Calculated properties

AlBAs2 (space group R3m) / PET-OMat-S (machine-learned potential) / V/N 18.7 Å³ per atom
In2ZrN2S2 (space group P-6m2), at 4 GPa / SevenNet-l3i5 (machine-learned potential) / V/N 17.5 Å³ per atom
OsTcO6 (space group P4/mmm) / RPBE / V/N 13.5 Å³ per atom
FeAuNi2 (space group Pmma) / PBEsol / V/N 12.4 Å³ per atom
B20 RuSi, -2.25% biaxial strain in the (001) plane / PBE / V/N 13.1 Å³ per atom
PdPtBr4 (space group Pc) / PBEsol / V/N 26.9 Å³ per atom
wurtzite CdS (space group P63mc) / r2SCAN / V/N 25.4 Å³ per atom; vs lab value: volume 25.12 Å³/atom (diffraction)
NiZn5O6 (space group P3m1), -1% biaxial strain in the (0001) plane / PBEsol / V/N 11.6 Å³ per atom
wurtzite CdTe (space group P63mc), -0.8% biaxial strain in the (0001) plane / PBEsol / V/N 33.5 Å³ per atom; vs lab value: unstrained CdTe (F-43m): volume 34.01 Å³/atom (diffraction)
LaScTiBiO6 (space group Pm), at 6 GPa / PBEsol / V/N 13.4 Å³ per atom
ordered PtNiSi0.5Ge1.5 (space group Pm), -1.5% biaxial strain in the (001) plane / PET-OMat-S (machine-learned potential) / V/N 14.7 Å³ per atom
ordered CdS0.75Se0.25 (space group P3m1) / PBE / V/N 27.0 Å³ per atom
MoP (space group I4_1md) / MACE-MPA-0 (machine-learned potential) / V/N 13.8 Å³ per atom; vs lab value: MoP (P-6m2): volume 14.35 Å³/atom (diffraction)
IrCo (space group R-3m), +2.4% uniaxial strain along [0001] / PBEsol / V/N 12.7 Å³ per atom
ordered In0.5Ga0.5N (space group P3m1), +1% uniaxial strain along [0001] / GFN1-xTB (tight binding) / V/N 15.0 Å³ per atom
stannite-type Cu2CoSnS4 / SevenNet-0 (machine-learned potential) / V/N 19.7 Å³ per atom; vs lab value: volume 19.63 Å³/atom (diffraction)
ordered MoS0.25Se0.75Te (space group P3m1), -1.6% biaxial strain in the (0001) plane / PBE+D3(BJ) / V/N 20.9 Å³ per atom
LiTi3S6 (space group P-3m1), +2% biaxial strain in the (0001) plane / GFN1-xTB (tight binding) (remark: doubtful: it relaxed to a cell whose proportions differ from the given one's by over 8%) / V/N 16.5 Å³ per atom
PbCd3S2Se2 (space group Cm), -1% biaxial strain in the (100) plane / PBEsol / V/N 28.2 Å³ per atom
ordered Hf0.25Zr0.25Ti0.5S2 (space group Cmm2) / PBE / V/N 21.5 Å³ per atom
ZnSnN2 (space group R3m) / LDA / V/N 13.2 Å³ per atom
cubic Rb3Bi / PBE / V/N 47.8 Å³ per atom
Sn2CSi5 (space group Cmm2) / r2SCAN / V/N 20.4 Å³ per atom
YbSi (space group Cmcm), +1% biaxial strain in the (100) plane / PET-OMat-S (machine-learned potential) / V/N 20.8 Å³ per atom